Simulation summary

| crystal | symmetry | case | method | remark | result | measured |
|---|---|---|---|---|---|---|
| monoclinic Sc-Co compound Sc5Co | C2/m, No. 12 | (1 1 0) face, 12.4 Å thick film | HSE06 | - | calculated E_g 0.00 eV | - |
| monoclinic Ag3SF2 | C2/m, No. 12 | bromine at the sulfur position (BrS), 1 out of 5 | r2SCAN-L | doubtful: it includes the strain energy of another functional's geometry | ΔE_sub -0.48 eV | - |
| trigonal barium cobalt oxide Ba5Co5O14 | P-3m1, No. 164 | - | WC | doubtful: it includes the strain energy of another functional's geometry | formation energy -2.06 eV/atom | - |
| monoclinic CrLiGe2O6 | C2/c, No. 15 | (0 1 0) face, 8.5 Å thick film | r²SCAN | - | electron affinity χ 4.02 eV | - |
| tetragonal Ti5CN4 | I4/mmm, No. 139 | (0 0 1) face, 10.6 Å thick film | HSE12s | doubtful: it includes the strain energy of another functional's geometry | surface energy γ 1.63 J m-2 | - |
| monoclinic lead titanium oxide PbTiO3 | P21/m, No. 11 | antimony at the lead position (SbPb), 1 out of 6 | HSE06 | - | lattice parameter a 6.239 Å; cell length b 3.840 Å; lattice parameter c 6.763 Å; ⟨d⟩ from the doped site to its 5 NNs 2.317 Å; relative change in volume per atom -0.615 % | - |
| monoclinic AuRbI4O12 | C2, No. 5 | neutral iodine vacancy (VI) (site 2 of 2), 36-site supercell | DD-PBE0 | doubtful: the result may have an error that comes from the set-up or the analysis | maximum atom-resolved spin moment 0.345 Bohr magnetons | - |
| Mo12PtGe3 | Pmmm | neutral Ge vacancy (site 2 of 2), 32-atom cell | r2SCAN+rVV10+SOC | - | electronic DOS in a window of about ±0.4 eV centered on the Fermi energy 0.553 states/eV per atom | - |
| HfTiCu3 | P4/nmm | - | optB88-vdW | - | electronic DOS in a window of about ±0.4 eV centered on the Fermi energy 0.514 states/eV per atom | - |
| Heusler MnCo2Si | Fm-3m | In substituting for Co, 12.5% In | TASK | - | electronic DOS in a window of about ±0.4 eV centered on the Fermi energy 0.282 states/eV per atom; spin polarisation near the Fermi level 30.61 %; total magnetic moment per cell 21.76 Bohr magnetons; maximum atom-resolved spin moment 3.578 Bohr magnetons | - |
| tetragonal Nb4N3 | - | - | LDA (VWN) | - | electronic DOS in a window of about ±0.4 eV centered on the Fermi energy 0.406 states/eV per atom | - |
| tetragonal Ni-Al compound NiAl8 | I4/mmm, No. 139 | tin at the aluminum position (SnAl) (next to 11 Al and 1 Ni), 1 out of 24 | WC | - | electronic DOS in a window of about ±0.4 eV centered on the Fermi energy 0.396 states/eV per atom | - |
| tetragonal neptunium copper germanide NpCu2Ge2 | I4/mmm, No. 139 | (1 0 0) face, 6.0 Å thick film | PBEsol | - | electronic DOS in a window of about ±0.2 eV centered on the Fermi energy 1.573 states/eV per atom; spin polarisation near the Fermi level 70.98 %; maximum atom-resolved spin moment 3.900 Bohr magnetons | - |
| Sb2STe2 | - | neutral sulfur vacancy (VS) (6-fold site) in a sheet, 40-atom supercell, referenced to the pure elements | rSCAN | doubtful: it includes the strain energy of another functional's geometry | defect formation energy 1.30 eV | - |
| trigonal barium scandium tungsten oxide Ba3Sc2WO9 | P-3m1, No. 164 | neutral oxygen vacancy (VO) (next to 2 Sc), 30-atom supercell, referenced to the pure elements | r²SCAN | - | defect formation energy 6.33 eV | - |
| monoclinic francium yttrium lutetium sulfide Fr3Y2LuS6 | C2/m, No. 12 | - | PET-MAD-S 1.6+D3(BJ) (machine-learned potential) | - | bulk elastic modulus 43 GPa | - |
| hexagonal manganese iron germanide Mn3Fe2Ge3 | P63/mcm, No. 193 | aluminum at the germanium position (AlGe), 1 out of 12 | PBEsol | - | electronic DOS in a window of about ±0.4 eV centered on the Fermi energy 0.762 states/eV per atom; spin polarisation near the Fermi level -41.62 %; total magnetic moment per cell 47.33 Bohr magnetons; maximum atom-resolved spin moment 2.954 Bohr magnetons | - |
| orthorhombic Y-Zn-Sn compound YZn2Sn2 | Cmcm, No. 63 | (0 0 1) face, 6.5 Å thick film | PBEsol | - | surface energy γ 1.03 J m-2 | - |
| RhCo | I41/amd | (110) surface, 9.0 Å film | MACE-MPA-0 (machine-learned potential) | - | surface energy γ 2.41 J m-2 | - |
| monoclinic hafnium zirconium sulfide HfZr3S8 | P2/m, No. 10 | 2D slab, 2 layers thick | rev-vdW-DF2 | - | ionisation energy 6.58 eV | - |
| BaZrO3 | R-3c | (11-20) surface, 11.8 Å film | HSE06 | - | calculated E_g 5.08 eV | bulk BaZrO3 (perovskite, Pm-3m): band gap 5.0 eV (powder, optical spectroscopy) |
| monoclinic Co-Ni-Cu compound CoNiCu4 | Cm, No. 8 | (0 1 0) face, 7.4 Å thick film | r²SCAN | doubtful | work function Φ 4.38 eV | - |
| sillimanite (Al2SiO5) | - | iron at the aluminum position (FeAl) (6-fold site), 1 out of 8 | HISS | - | calculated maximum gap around the Fermi energy 4.909 eV; calculated energy separation between the highest filled and lowest empty states 4.909 eV; total magnetic moment per cell 5 Bohr magnetons; maximum atom-resolved spin moment 4.245 Bohr magnetons | undoped Al2SiO5 (Pnma): band gap 9.1 eV (single crystal, XPS valence edge plus core-level electron energy loss onset) |
| Ti5TaN6 | C2/m | (010) surface, 13.5 Å film | r2SCAN+D3(BJ)-ATM+SOC | - | work function Φ 3.06 eV | - |
| monoclinic K3Cs3H4F2 | C2, No. 5 | - | HSE06 | doubtful: the cell and its end members may not have kept one structure | E_mix (ref. K3H2F and Cs3H2F, both Immm) 21.60 meV per atom | - |
| orthorhombic Nb3AsP2 | Fdd2, No. 43 | (0 1 0) face, 3.6 Å thick film | r²SCAN | - | work function Φ 4.26 eV | - |
| Y-Mn-Au compound YMnAu4 | - | (110) thin film, roughly 8 angstroms thick | HSE06 | - | magnetic moment 0.79 μB per atom | - |
| orthorhombic TlMgKSiTe4 | I222, No. 23 | selenium at the tellurium position (SeTe), 1 out of 16 | vdW-DF-C09 | doubtful: it includes the strain energy of another functional's geometry | ΔE_sub -0.55 eV | - |
| cubic Hf-Cr compound HfCr2 | Fd-3m, No. 227 | neutral hafnium vacancy (VHf), 24-site supercell | AM05 | - | electronic DOS in a window of about ±0.4 eV centered on the Fermi energy 1.097 states/eV per atom | - |
| Mg4Ag2InGaS8 | Amm2 | - | PBEsol | - | bulk elastic modulus 62 GPa | - |
| Sc-Au-In compound ScAuIn | - | (11-20) thin film, roughly 9 Å in thickness, outermost In sites occupied by Mg | r²SCAN | - | work function Φ 4.18 eV | - |
| Hf6Zr2Mn | P-62m | Ta substituting for Zr, 1 in 6 | HSE06 | - | electronic DOS in a window of about ±0.4 eV centered on the Fermi energy 0.876 states/eV per atom | - |